DFT results

Crystal	Space group	Case	measured	Method	Remark	Result
BaTiTe3	#194	-	-	revPBE	-	calculated electronic band gap 0.00 eV
breithauptite (NiSb)	P63/mmc	(11-20) surface, 5.9 Å film	-	DFT (PBEsol)	-	calculated electronic band gap 0.00 eV
TaW2Mo	#35	-	-	DFT (PBE)	-	DOS within ~0.2 eV of EF 0.388 states/eV per atom; mean Fermi velocity ⟨vF⟩ 7.364 10⁵ m/s
YAg4In	#216	V_In⁰, 24-atom cell	-	DFT-LDA	-	mean outward displacement of first-shell atoms from the defect site -0.031 angstrom; largest displacement of a host atom 0.160 angstrom
MgZn5S3Se3	#156	In_Zn (site 1 of 5), 1 in 15	-	DFT-LDA	doubtful: it includes the strain energy of another functional's geometry	ΔE_sub 1.59 eV
rock-salt scandium nitride	-	Si_N, 1 in 16	-	DFT-LDA	-	calculated HOMO-LUMO energy gap ΔEHL 0.000 eV
Sn2GeSiO8	#12	V_O⁰ (next to 1 Ge, 1 Si and 1 Sn), 36-atom cell, from the pure elements	-	PBE+D3	-	formation enthalpy 3.42 eV
TiAl4	#12	-	-	DFT-LDA	-	DOS within ~0.2 eV of EF 0.514 states/eV per atom
2H-WSSe	#186	freestanding sheet, 3 layers	WSSe (P3m1): optical gap = 1.84 eV (film, 1 layer, photoluminescence band centre)	PBE0@PBE	-	calculated electronic band gap 1.53 eV
Pt2Mo-type VNi2	-	(110) surface, 8.1 Å film	-	PET-OMat-S (machine-learned potential)	-	specific surface energy 2.33 J m⁻²
GeSiO4	P-421m	(100) surface, 8.6 Å film	-	r2SCAN meta-GGA	doubtful: it includes the strain energy of another functional's geometry	specific surface energy 1.28 J m⁻²
silver tin diselenide	#166	-	-	AM05	-	DOS within ~0.4 eV of EF 0.284 states/eV per atom
Ru3IrO8	C2/m	neutral Ru vacancy (site 2 of 2), 24-atom cell	-	DFT (PBE)	-	DOS within ~0.4 eV of EF 0.620 states/eV per atom
Cd3HgTe4	#8	(010) surface, 4.6 Å film	-	DFT-LDA	-	EA 3.29 eV
HfZrNbN3	#156	-	-	r2SCAN meta-GGA	doubtful: it includes the strain energy of another functional's geometry	ΔHf -1.66 eV atom⁻¹
CoAl2O4	Fd-3m	-	a = 8.08 Å (spinel)	DFT-LDA	-	cell parameter a 8.010 angstrom